Calculated properties

Compound	Symmetry	System	measured	Theory	Remark	Harmonic mean of the directional hole effective masses [m_e]	Maximum site-projected spin moment [μ_B]	Mean in-plane stress σ_∥ (positive = tensile) [GPa]
β-CrPO4	Cmcm	+3% biaxial strain in the (001) plane	CrPO4 (Cmcm): ordered moment 2.55 μB (for Cr, give or take 0.1, at 5 K, by neutron diffraction, on a powder)	r2SCAN	not the ground state	2.132	2.868	9.242